## cubic copper(I) nitride
HSE results
calculated direct band gap: 1.61 eV
experiment: Cu3N (Pm-3m): smallest direct gap 1.77 eV (direct Tauc gap, N-rich film sputtered in N2+Ar at 3.5 Pa, surface oxidised, transmission)

## KAgNiF5 in Pmmm
r2SCAN+U results
theoretical density: 4.17 g cm⁻³
energy relative to competing phases: 136 meV/atom

## Na2O6RuTa in No. 14
r²SCAN results
calculated direct band gap: 0.82 eV

## bismuth ferrite in No. 55
r2SCAN+U results
volume: 13.0 Å3/atom
experiment: BiFeO3 (R3c): volume 12.40 Å³/atom (10 K, diffraction)

## MgNi2Sc3Si4 in No. 8
r²SCAN results
compression modulus: 116 GPa

## BeCm2TiO6 in No. 148
r²SCAN results
maximum local magnetic moment: 6.41 μ_B
magnetization: 0.00 T
energy advantage of parallel spin alignment over the best alternative arrangement: -15.5 meV per magnetic atom

## manganese tungstate in No. 109
r2SCAN+U results
maximum local magnetic moment: 4.06 μ_B
magnetization: 0.00 T
energy advantage of parallel spin alignment over the best alternative arrangement: -12 meV per magnetic atom
experiment: MnWO4 (P2/c): ordered moment 4.42 μB (for Mn)

## CrLi10O14Si3 in No. 1
r²SCAN results
volume: 10.0 Å3/atom

## BaAg2CdSb2 in R-3m
r2SCAN+rVV10 results
theoretical density: 7.12 g cm⁻³
energy relative to competing phases: 15 meV/atom
cohesion energy: 3.09 eV atom⁻¹
Fermi-level density of states: 0.05 per eV per atom

## CoSe in P63mc
r2SCAN+rVV10 results
magnetic moment per atom: 0.00 μB per atom

## Cs2I6NaV in No. 12
r2SCAN+rVV10 results
calculated E_gap: 0.84 eV

## Cl5FeTl2 in No. 63
r2SCAN+U+rVV10 results
magnetic moment per atom: 0.00 μB per atom